r²SCAN gives Sc2InN3 (Immm) (at 10 GPa) a lowest optical phonon at the zone centre (negative if imaginary) of 154.9 cm⁻¹, a mean lattice thermal conductivity at 300 K of 22.81 W/(m K) and a mean lattice thermal conductivity at 300 K with a single isotope of each element of 22.84 W/(m K).
PBEsol gives SnW$_{2}$Ti (No. 40) a lowest optical phonon at the zone centre (negative if imaginary) of 81.53 cm⁻¹.
PET-MAD-S 1.6 (machine-learned potential) gives Nb$_{2}$CuSb$_{3}$ (No. 115) (-0.75% uniaxial strain along [001]) a lowest optical phonon at the zone centre (negative if imaginary) of 88.69 cm⁻¹.
PBEsol gives ordered Pd$_{5}$Zn$_{0.5}$Hg$_{0.5}$ (No. 12) a lowest optical phonon at the zone centre (negative if imaginary) of 85.55 cm⁻¹.
HSE06 predicts that CaFeMnGe2 (I-4m2) has a lowest optical phonon at the zone centre (negative if imaginary) of 102.5 cm⁻¹.
r²SCAN predicts that Be$_{2}$KBO$_{3}$F$_{2}$ (No. 155) (-0.75% biaxial strain in the (10-10) plane) has a lowest optical phonon at the zone centre (negative if imaginary) of 79.67 cm⁻¹, a mean electronic relative permittivity of 2.157 and a long-wavelength refractive index (mean over directions) of 1.468. As measured, unstrained Be2KBO3F2 (R32) has a refractive index of 1.4044 (at 400 nm, along c).
r²SCAN gives Sc$_{2}$SiGeO$_{7}$ (No. 8) (-2.25% biaxial strain in the (001) plane) a lowest optical phonon at the zone centre (negative if imaginary) of 123.7 cm⁻¹, a mean electronic relative permittivity of 3.460 and a long-wavelength refractive index (mean over directions) of 1.860.
HSE06 gives Cu$_{2}$Ti$_{3}$ (No. 139) (at 4 GPa) a lowest optical phonon at the zone centre (negative if imaginary) of 161.0 cm⁻¹.